r2SCAN+rVV10 predicts that Cs2OsO5 (Fmm2) has a calculated band gap of 2.09 eV.

r2SCAN+rVV10 gives HgScTc2O8 (P-3m1) a calculated band gap of 0.00 eV.

HSE06 gives Li2B12H12 (P2_1/c) a calculated band gap of 6.88 eV.

GW (G₀W₀@r2SCAN) gives PZT 25/75 (I4mm) a calculated band gap of 3.45 eV.

HSE06 gives Zn(IO3)2 (P21) a calculated band gap of 4.75 eV. When Zn(IO3)2 (P21) is measured, the optical gap is 3.9 eV (at room temperature, by optical absorption).

HSE06 gives RbBa2SbO5 (Immm) a calculated band gap of 4.22 eV.

HSE06 gives Cs2RaP2O6 (R-3m) a calculated band gap of 5.76 eV.

r²SCAN gives GdRh3C (Pm-3m) a calculated band gap of 0.00 eV. In experiments on it, the band gap is 0 eV (metallic, no gap).

HSE06 gives KRaTaS4 (P21/m) a calculated band gap of 3.55 eV.

HSE06 gives Y6P2Te3S (C2/m) a calculated band gap of 0.00 eV.

r²SCAN predicts that BaAu2Si2 (P4/nmm) has a calculated band gap of 0.00 eV.

HSE06 gives Fr4TlCl5 (I4) a calculated band gap of 5.12 eV.

HSE06 predicts that Na2Cu2S3 (C2/m) has a calculated band gap of 0.00 eV.

r2SCAN+U predicts that delta-Ce11O20 has a calculated band gap of 0.00 eV.

HSE06 predicts that TlMgRu2O8 (C2/m) has a calculated band gap of 0.00 eV.

HSE06 predicts that RbMnP2S7 (C2) has a calculated band gap of 0.42 eV.

r²SCAN predicts that ZnAu2O4 (I4_1/amd) has a calculated band gap of 1.14 eV.

HSE06 predicts that CuMnIn4Se8 (R3m) has a calculated band gap of 0.00 eV.

HSE06 gives FeSeO4 (Pnma) a calculated band gap of 2.74 eV.

r²SCAN gives FeRh2Zn (P4/mmm) a calculated band gap of 0.00 eV.

r²SCAN gives YPd7Cu5 (Imm2) a calculated band gap of 0.00 eV.

r²SCAN predicts that Ti3PdAl4 (P4/mmm) has a calculated band gap of 0.00 eV.

r²SCAN predicts that VIr3 (P6_3/mmc) has a calculated band gap of 0.00 eV.

HSE06 predicts that Ca3CdBr6Cl2 (C2/m) has a calculated band gap of 4.50 eV.